Q: What does DFT (r2SCAN) give for Ag<sub>2</sub>TaSbO<sub>6</sub> (C2/m, No. 12)?
A: The high-frequency dielectric constant ε<sub>∞</sub> is 4.33, the lowest Γ-point optical vibrational wavenumber is 35 cm^-1 and the maximum phonon frequency ω<sub>max</sub> at Γ (with NAC) is 958 cm^-1.

Q: What does HSE06, on the structure from r²SCAN give for Y3NiBS7 (P63)?
A: The high-frequency dielectric constant ε<sub>∞</sub> is 6.64.

Task: estimate the DFT (r2SCAN) result for MgSiO<sub>3</sub> (C2/m, No. 12).
Answer: high-frequency dielectric constant ε<sub>∞</sub> 2.81, lowest Γ-point optical vibrational wavenumber 155 cm^-1 and maximum phonon frequency ω<sub>max</sub> at Γ (with NAC) 1173 cm^-1
Measurements on MgSiO3 (Pbca) find an electronic permittivity of 2.76 (along a, 60 K, polarised infrared reflectance).